DFT results

[r2SCAN] In₄Hf₉N₆(0001) surface (P-6m2): work function Φ = 4.04 eV
[r2SCAN] Ca₃(PO₄)₂ (R-3m): cell volume per atom = 11.4 Å3/atom [experiment: volume 11.42 Å³/atom (diffraction)]
[r2SCAN] Ta₂Nb₄AuBi (Cmcm): density = 11.76 g/cm3, decomposition energy (negative if stable) = 75 meV/atom, crystal binding energy relative to isolated atoms = 5.94 eV atom⁻¹, Fermi-level density of states = 0.75 per eV per atom
[r2SCAN] GaAl7N8 (Cm), (010) surface: surface energy σ = 3.30 J/m^2
[r2SCAN+U+rVV10] MoO₃ (P4/ncc): enthalpy of formation = -1.86 eV atom⁻¹ [experiment: MoO3 (orthorhombic MoO3 type, Pnma): formation enthalpy -180.3 kcal/mol (298 K)]
[r2SCAN] MgPtAl₂O₆ (P-1): K_0 = 218 GPa
[r2SCAN+rVV10] HfSnSe₄ (P2/m): total magnetic moment per atom = 0.00 μB per atom
[r2SCAN+rVV10] Y₃Bi₅O₈I₈ (Cmm2): K_0 = 37 GPa
[r2SCAN] MgHf₃C₂ (P6₃/mmc): cell volume per atom = 16.4 Å3/atom
[r2SCAN] Sc₃Ru₂GaGe₂ (Cmcm): enthalpy of formation = -0.71 eV atom⁻¹
[r2SCAN] KMn3Sb4 (P-3m1), (0001) surface: work function Φ = 1.63 eV
[r2SCAN] SrLaGaZrO6 (Pc): total magnetic moment per atom = 0.00 μB per atom
[r2SCAN] ordered Ba₀.₅Ca₁.₅La₃Sc₂Mg₃Ge₅H₃ (P4mm): modulus of rigidity (G) = 43 GPa, elastic modulus (E) = 104 GPa
[HSEsol] Mg13GaTe7Se7 (R3): cell volume per atom = 29.3 Å3/atom
[r2SCAN] BaTh5P6 (P-3m1): cell volume per atom = 26.7 Å3/atom
[r2SCAN] TaSi2 (Cmcm): modulus of rigidity (G) = 68 GPa, elastic modulus (E) = 180 GPa [experiment: TaSi2 (P6422): shear modulus 151 GPa (295 K, resonant ultrasound spectroscopy), Young's modulus 359 GPa (295 K, resonant ultrasound spectroscopy)]
[r2SCAN] Ti₃W₁₀C₁₃ (P-6): K_0 = 346 GPa
[r2SCAN] NaPtRhO₄ (Pnma): enthalpy of formation = -1.07 eV atom⁻¹
[r2SCAN] LuPtAs(10-11) surface (P-6m2): surface energy σ = 0.99 J/m^2
[r2SCAN] Zr₈ZnAl₅ (Cmmm): calculated bandgap energy = 0.00 eV
[HSE06] NaCaSb (Pnma): calculated E_g^dir = 1.85 eV, calculated band-gap energy (incl. SOC) = 1.56 eV
[r2SCAN] ordered Cs₀.₂₅Rb₀.₇₅LuO₂ (R-3m): K_0 = 94 GPa
[r2SCAN+U] monoclinic Bi₂O₃: enthalpy of formation = -1.37 eV atom⁻¹ [experiment: formation enthalpy -573.9 kJ/mol]
[r2SCAN] CaLaMgTaO₆(010) surface (Pc): surface energy σ = 1.35 J/m^2
[r2SCAN] LiFeO₂(10-11) surface (P6₃mc): surface energy σ = 1.04 J/m^2
[r2SCAN, for its lowest face] LiHf₄Ta₁₄Re₁₆Bi₄ (P4/mmm): γ_s = 0.24 J/m^2, work function Φ = 2.37 eV
[r2SCAN] Cu₃Ga (P6₃/mmc): enthalpy of formation = -0.11 eV atom⁻¹
[r2SCAN] Lu₈Hf₆O₂₃ (P1): cell volume per atom = 12.8 Å3/atom
[r2SCAN] CoAlSi (F-43m): enthalpy of formation = -0.33 eV atom⁻¹
[HSE06] Zn2(NH2)F3 (C2): total magnetic moment per atom = 0.00 μB per atom
[r2SCAN] skutterudite BaFe₄Sb₁₂: highest magnetic moment on any atom = 1.48 μB, volume magnetization μ_0M = 0.00 T, magnitude of the spin polarization at the Fermi level = 0.00 %, magnetic energy difference ΔE = E_other − E_FM (lowest-energy other order) = -44 meV per magnetic atom
[HSE06] KCaReO₅ (P4/nmm): calculated bandgap energy = 3.32 eV